Simulation summary

Measurements on NiSi (Pnma) find a volume of 12.10 Å³/atom (diffraction). According to DFT-r2SCAN, MnP-type nickel monosilicide has a cell volume per atom of 11.9 Å3/atom.

Experiment gives unstrained K2SnO3 (Pnma) a volume of 17.66 Å³/atom (diffraction). At the DFT-PBEsol level, K2SnO3 (Pnma) (+4.5% biaxial strain in the (100) plane) shows a cell volume per atom of 18.6 Å3/atom.

According to GFN1-xTB (tight binding), monoclinic ordered Si0.5Sn0.5 (Cm) has a cell volume per atom of 26.7 Å3/atom.

According to DFT (LDA), orthorhombic Ni2AlAs (Pmn21) has a cell volume per atom of 12.6 Å3/atom.

According to MACE-MPA-0 (machine-learned potential), NbOSe (Cmmm) has a cell volume per atom of 16.9 Å3/atom.

At the WC level, tetragonal SrCu2Ge2 (I4/mmm) shows a cell volume per atom of 18.2 Å3/atom.

According to DFT (LDA), monoclinic RbSb2 (C2/m) has a cell volume per atom of 37.8 Å3/atom.

At the DFT-PBEsol level, Ni3AgCuIn (P-6m2) (at 5 GPa) shows a cell volume per atom of 12.9 Å3/atom.

At the DFT-PBE level, LaYGa2O6 (P4/mmm) (at 6 GPa) shows a cell volume per atom of 11.3 Å3/atom.

At the PET-OMat-S (machine-learned potential) level, tetragonal TaVS5 (I4mm) (at a pressure of 4 GPa) shows a cell volume per atom of 29.4 Å3/atom.

According to SevenNet-0 (machine-learned potential), tetragonal ordered AgTa0.5Nb0.5O3 (P4/mmm) has a cell volume per atom of 12.9 Å3/atom.

According to MACE-MPA-0 (machine-learned potential), Cd6Se5Te (Cm) (+1.5% biaxial strain in the (010) plane) has a cell volume per atom of 31.8 Å3/atom.